DFT results

## PdSb2 (space group Pa-3)
r2SCAN results
plasma frequency: 2.88 eV
rms Fermi velocity: 4.97 ×10⁵ m/s
resistivity times mean free path: 31.0 ×10⁻¹⁶ Ω m²

## C15 ZrZn2
r2SCAN results
plasma frequency: 4.19 eV
rms Fermi velocity: 5.01 ×10⁵ m/s
resistivity times mean free path: 14.8 ×10⁻¹⁶ Ω m²
spin polarisation of current: 2 %

## tetragonal MoCoRu2 (space group P4/mmm, tetragonal)
r2SCAN results
plasma frequency: 5.37 eV
rms Fermi velocity: 4.50 ×10⁵ m/s
resistivity times mean free path: 8.26 ×10⁻¹⁶ Ω m²
lowest plasma frequency: 5.13 eV
highest plasma frequency: 5.84 eV
resistivity times mean free path along best axis: 7.09 ×10⁻¹⁶ Ω m²

## tetragonal Y4RuPt3 (space group P4/mmm, tetragonal)
r2SCAN results
plasma frequency: 5.43 eV
rms Fermi velocity: 7.64 ×10⁵ m/s
resistivity times mean free path: 13.3 ×10⁻¹⁶ Ω m²
lowest plasma frequency: 5.08 eV
highest plasma frequency: 6.08 eV
resistivity times mean free path along best axis: 10.8 ×10⁻¹⁶ Ω m²

## monoclinic Pd2AuGa4 (space group C2/m, monoclinic)
r2SCAN results
plasma frequency: 6.68 eV
rms Fermi velocity: 9.64 ×10⁵ m/s
resistivity times mean free path: 11.2 ×10⁻¹⁶ Ω m²
lowest plasma frequency: 4.74 eV
highest plasma frequency: 8.17 eV
resistivity times mean free path along best axis: 8.03 ×10⁻¹⁶ Ω m²

## orthorhombic Sc5Ru6Sn (space group Cmmm, orthorhombic)
r2SCAN results
plasma frequency: 4.76 eV
rms Fermi velocity: 4.39 ×10⁵ m/s
resistivity times mean free path: 10.5 ×10⁻¹⁶ Ω m²
lowest plasma frequency: 4.46 eV
highest plasma frequency: 5.15 eV
resistivity times mean free path along best axis: 8.90 ×10⁻¹⁶ Ω m²

## W (space group Pm-3n)
r2SCAN results
plasma frequency: 4.34 eV
rms Fermi velocity: 6.47 ×10⁵ m/s
resistivity times mean free path: 17.3 ×10⁻¹⁶ Ω m²
experimental value: W (Im-3m): plasma energy 6.41 eV (Drude fit by eye to infrared optical constants), product of resistivity and mean free path 10.1 10⁻¹⁶ Ω m² (film, by Fuchs' model, Fuchs-Sondheimer fit of resistivity against thickness)

## monoclinic Zr2Ti4Co3C3 (space group C2/c, monoclinic)
r2SCAN results
plasma frequency: 1.46 eV
rms Fermi velocity: 1.37 ×10⁵ m/s
resistivity times mean free path: 37.1 ×10⁻¹⁶ Ω m²
lowest plasma frequency: 0.67 eV
highest plasma frequency: 1.72 eV
resistivity times mean free path along best axis: 27.6 ×10⁻¹⁶ Ω m²

## Ag2NiCr3Se8 (space group R-3m)
r2SCAN results
plasma frequency: 2.10 eV
rms Fermi velocity: 3.41 ×10⁵ m/s
resistivity times mean free path: 39.4 ×10⁻¹⁶ Ω m²
lowest plasma frequency: 2.08 eV
highest plasma frequency: 2.11 eV
resistivity times mean free path along best axis: 38.4 ×10⁻¹⁶ Ω m²

## hexagonal Sc5Pt9Ge7 (space group P-6, hexagonal)
r2SCAN results
plasma frequency: 1.24 eV
rms Fermi velocity: 2.35 ×10⁵ m/s
resistivity times mean free path: 79.0 ×10⁻¹⁶ Ω m²
lowest plasma frequency: 1.03 eV
highest plasma frequency: 1.59 eV
resistivity times mean free path along best axis: 49.9 ×10⁻¹⁶ Ω m²

## VCoIr6 (space group P4/mmm)
r2SCAN results
plasma frequency: 4.15 eV
rms Fermi velocity: 3.33 ×10⁵ m/s
resistivity times mean free path: 11.1 ×10⁻¹⁶ Ω m²
lowest plasma frequency: 3.96 eV
highest plasma frequency: 4.50 eV
resistivity times mean free path along best axis: 8.95 ×10⁻¹⁶ Ω m²

## tetragonal Ti5Ir4Pt (space group P4/mmm, tetragonal)
r2SCAN results
plasma frequency: 4.51 eV
rms Fermi velocity: 3.81 ×10⁵ m/s
resistivity times mean free path: 10.1 ×10⁻¹⁶ Ω m²
lowest plasma frequency: 3.92 eV
highest plasma frequency: 4.78 eV
resistivity times mean free path along best axis: 8.69 ×10⁻¹⁶ Ω m²

## orthorhombic V3Ru2Pt3 (space group Immm, orthorhombic)
r2SCAN results
plasma frequency: 2.73 eV
rms Fermi velocity: 2.30 ×10⁵ m/s
resistivity times mean free path: 18.5 ×10⁻¹⁶ Ω m²
lowest plasma frequency: 1.94 eV
highest plasma frequency: 3.17 eV
resistivity times mean free path along best axis: 15.2 ×10⁻¹⁶ Ω m²

## orthorhombic ScGaGe (space group Cmmm, orthorhombic)
r2SCAN results
plasma frequency: 5.48 eV
rms Fermi velocity: 6.96 ×10⁵ m/s
resistivity times mean free path: 12.1 ×10⁻¹⁶ Ω m²
lowest plasma frequency: 5.11 eV
highest plasma frequency: 5.73 eV
resistivity times mean free path along best axis: 10.5 ×10⁻¹⁶ Ω m²

## tetragonal Mg3Pt12Ga (space group P4/mmm, tetragonal)
r2SCAN results
plasma frequency: 4.89 eV
rms Fermi velocity: 4.08 ×10⁵ m/s
resistivity times mean free path: 9.12 ×10⁻¹⁶ Ω m²
lowest plasma frequency: 4.04 eV
highest plasma frequency: 5.27 eV
resistivity times mean free path along best axis: 7.95 ×10⁻¹⁶ Ω m²

## monoclinic La6CoNi2 (space group P21/c, monoclinic)
r2SCAN results
plasma frequency: 1.87 eV
rms Fermi velocity: 1.97 ×10⁵ m/s
resistivity times mean free path: 30.5 ×10⁻¹⁶ Ω m²
lowest plasma frequency: 1.67 eV
highest plasma frequency: 2.00 eV
resistivity times mean free path along best axis: 26.7 ×10⁻¹⁶ Ω m²

## orthorhombic NiCuZn (space group Imm2, orthorhombic)
r2SCAN results
plasma frequency: 6.58 eV
rms Fermi velocity: 7.14 ×10⁵ m/s
resistivity times mean free path: 8.31 ×10⁻¹⁶ Ω m²
lowest plasma frequency: 5.69 eV
highest plasma frequency: 7.22 eV
resistivity times mean free path along best axis: 7.38 ×10⁻¹⁶ Ω m²

## BaSr2Mg2Ga2 (space group R-3m)
r2SCAN results
plasma frequency: 1.98 eV
rms Fermi velocity: 3.27 ×10⁵ m/s
resistivity times mean free path: 45.5 ×10⁻¹⁶ Ω m²
lowest plasma frequency: 1.73 eV
highest plasma frequency: 2.10 eV
resistivity times mean free path along best axis: 40.7 ×10⁻¹⁶ Ω m²

## trigonal Sc3CSbN (space group P-3m1, trigonal)
r2SCAN results
plasma frequency: 4.02 eV
rms Fermi velocity: 6.70 ×10⁵ m/s
resistivity times mean free path: 24.5 ×10⁻¹⁶ Ω m²
lowest plasma frequency: 0.32 eV
highest plasma frequency: 4.92 eV
resistivity times mean free path along best axis: 16.4 ×10⁻¹⁶ Ω m²

## GdCoGa5 (space group P4/mmm)
r2SCAN results
plasma frequency: 4.08 eV
rms Fermi velocity: 6.46 ×10⁵ m/s
resistivity times mean free path: 20.1 ×10⁻¹⁶ Ω m²
lowest plasma frequency: 3.36 eV
highest plasma frequency: 4.39 eV
resistivity times mean free path along best axis: 17.5 ×10⁻¹⁶ Ω m²

## Sr2Pd5As3 (space group Ibam)
r2SCAN results
plasma frequency: 2.40 eV
rms Fermi velocity: 2.71 ×10⁵ m/s
resistivity times mean free path: 25.1 ×10⁻¹⁶ Ω m²
lowest plasma frequency: 1.75 eV
highest plasma frequency: 3.03 eV
resistivity times mean free path along best axis: 16.7 ×10⁻¹⁶ Ω m²

## orthorhombic La2FeIr2 (space group Immm, orthorhombic)
r2SCAN results
plasma frequency: 3.03 eV
rms Fermi velocity: 3.38 ×10⁵ m/s
resistivity times mean free path: 20.2 ×10⁻¹⁶ Ω m²
lowest plasma frequency: 2.69 eV
highest plasma frequency: 3.43 eV
resistivity times mean free path along best axis: 16.2 ×10⁻¹⁶ Ω m²

## orthorhombic Ta2Rh5Pt (space group Pbam, orthorhombic)
r2SCAN results
plasma frequency: 4.78 eV
rms Fermi velocity: 4.84 ×10⁵ m/s
resistivity times mean free path: 11.2 ×10⁻¹⁶ Ω m²
lowest plasma frequency: 4.63 eV
highest plasma frequency: 4.92 eV
resistivity times mean free path along best axis: 10.8 ×10⁻¹⁶ Ω m²

## tetragonal FeNi2Cu (space group I4/mmm, tetragonal)
r2SCAN results
plasma frequency: 6.42 eV
rms Fermi velocity: 6.13 ×10⁵ m/s
resistivity times mean free path: 8.58 ×10⁻¹⁶ Ω m²
lowest plasma frequency: 6.01 eV
highest plasma frequency: 7.18 eV
resistivity times mean free path along best axis: 6.45 ×10⁻¹⁶ Ω m²